DFT (PBEsol) run on GeSc2Se2Te2 (#119), -0.75% biaxial strain in the (001) plane finished: volume per atom = 25.2 Å³/atom
DFT (PBEsol) run on Al4NP2As (#38), at 8 GPa finished: volume per atom = 16.7 Å³/atom
DFT (PBEsol) run on CuIn2SnO6 (copper indium tin oxide) (#187), at 20 GPa finished: volume per atom = 11.3 Å³/atom
DFT-LDA run on SnOS (#198), +3% uniaxial strain along [110] finished: volume per atom = 15.4 Å³/atom
GFN1-xTB (tight binding) run on ordered Ga0.75Al0.25P (#8) finished: volume per atom = 22.2 Å³/atom
PBE+D3 run on Te (#221) finished: volume per atom = 32.1 Å³/atom; vs measured: Te (P3121): volume = 33.99 Å³/atom (diffraction)
DFT-LDA run on Mg3Cd5Se2Te6 (R3m) finished: volume per atom = 31.1 Å³/atom
DFT-LDA run on Ni-Sn compound Ni3Sn4 (#12) finished: volume per atom = 17.1 Å³/atom; vs measured: volume = 17.86 Å³/atom (diffraction)
SCAN run on hexagonal TaSi2 finished: volume per atom = 14.3 Å³/atom; vs measured: volume = 14.47 Å³/atom (diffraction)
DFT (PBEsol) run on AlTaO4 (aluminum tantalum oxide) (#36), +1.5% biaxial strain in the (001) plane finished: volume per atom = 12.0 Å³/atom; vs measured: unstrained AlTaO4 (C2/m): volume = 11.73 Å³/atom (diffraction)
PBE+D3(BJ) run on ordered Hf0.75Ti0.25Se2 (#12) finished: volume per atom = 23.3 Å³/atom
DFT (PBE) run on Co2Cu2InAl (P-6m2) finished: volume per atom = 13.5 Å³/atom